formula, space group, case, theory, remark, result, lab value
Hf2CN, P4/mmm, -, r²SCAN, -, electronic density of states near the Fermi level (within about 0.2 eV) 0.207 states/eV per atom; avg. Fermi velocity v_F 9.527 10⁵ m/s, -
hexagonal LaAlGe, P-6m2, -, PBEsol+SOC, doubtful, electronic density of states near the Fermi level (within about 0.2 eV) 0.220 states/eV per atom, -
orthorhombic NbMo3, Cmmm, "uniaxial ε_[010] = +2%, ε_⊥ = 0", GGA-PBEsol, -, electronic density of states near the Fermi level (within about 0.2 eV) 0.513 states/eV per atom; avg. Fermi velocity v_F 7.086 10⁵ m/s; E_strained − E_unstrained 7.203 meV atom⁻¹; applied uniaxial stress (σ > 0 for tension) 7.376 GPa, -
tetragonal TaAl3, I4/mmm, at the lattice parameters of HfAl3, GGA-PBE, -, electronic density of states near the Fermi level (within about 0.2 eV) 0.206 states/eV per atom; avg. Fermi velocity v_F 3.480 10⁵ m/s; free-carrier plasma energy averaged over all directions 2.071 eV; unscreened plasma frequency along c 2.244 eV; directionally averaged resistivity–mean free path product 44.89 10⁻¹⁶ Ω m²; basal-plane ρλ 50.88 10⁻¹⁶ Ω m², -
trigonal MnFe2Pt, P3m1, at the lattice parameters of MnFe2Co, GGA-PBE, doubtful, electronic density of states near the Fermi level (within about 0.2 eV) 1.002 states/eV per atom; avg. Fermi velocity v_F 3.488 10⁵ m/s; free-carrier plasma energy averaged over all directions 6.202 eV; in-plane Drude plasma frequency 7.066 eV; unscreened plasma frequency along c 3.941 eV; directionally averaged resistivity–mean free path product 5.688 10⁻¹⁶ Ω m², -
full-Heusler TiCo2Sn, -, -, r²SCAN, doubtful, electronic density of states near the Fermi level (within about 0.2 eV) 0.208 states/eV per atom, -
tetragonal Sr2ZrNbO6, P4/mmm, at 4.5 GPa, r²SCAN, -, electronic density of states near the Fermi level (within about 0.2 eV) 0.210 states/eV per atom, -
rock-salt ZrC, Fm-3m, -, GGA-PBEsol, -, electronic density of states near the Fermi level (within about 0.2 eV) 0.153 states/eV per atom; avg. Fermi velocity v_F 5.600 10⁵ m/s; G_H 171.0 GPa; Young's modulus E in the Hill approximation 413.5 GPa; elastic tensor component C11 498.9 GPa; elastic tensor component C12 105.7 GPa, "shear modulus = 162 GPa (298 K), Young's modulus = 390 GPa (293 K), C11 = 472 GPa (cubic, single crystal, 298 K), C12 = 100 GPa (roughly, at room temperature, from phonon dispersion curves)"
orthorhombic RbNb2O5, Cmmm, biaxially strained by -1.5% in the (001) plane, GGA-PBEsol, -, electronic density of states near the Fermi level (within about 0.2 eV) 0.191 states/eV per atom; E_strained − E_unstrained 8.795 meV atom⁻¹; mean in-plane normal stress in the tension-positive convention -7.386 GPa, -
cubic Mg, Im-3m, -, GGA-PBEsol, -, electronic density of states near the Fermi level (within about 0.2 eV) 0.424 states/eV per atom, -
Mo3Sb2, R-3m, -, revTPSS, -, electronic density of states near the Fermi level (within about 0.2 eV) 0.755 states/eV per atom, -
tetragonal TaZr2N3, I4/mmm, +4.5% [100] uniaxial strain, r²SCAN, -, electronic density of states near the Fermi level (within about 0.2 eV) 0.379 states/eV per atom; applied uniaxial stress (σ > 0 for tension) 13.27 GPa, -
cubic RhAl, Pm-3m, at the lattice parameters of CoAl, GGA-PBEsol, -, electronic density of states near the Fermi level (within about 0.2 eV) 0.185 states/eV per atom; avg. Fermi velocity v_F 6.415 10⁵ m/s; G_H 173.4 GPa; Young's modulus E in the Hill approximation 455.6 GPa; elastic tensor component C11 589.9 GPa; elastic tensor component C12 315.3 GPa, -
Mg2Pb, P-3m1, -, LDA, -, electronic density of states near the Fermi level (within about 0.2 eV) 0.327 states/eV per atom, -
B2 TaRu, Pm-3m, -, PW91, -, electronic density of states near the Fermi level (within about 0.2 eV) 1.486 states/eV per atom, -
MnFe2Si, Fm-3m, "+2% uniaxial strain along [111], other dimensions held", LDA, -, electronic density of states near the Fermi level (within about 0.2 eV) 0.982 states/eV per atom; avg. Fermi velocity v_F 1.372 10⁵ m/s; spin polarization around the Fermi energy 97.40 %; maximum site-projected spin moment 2.786 μ_B, -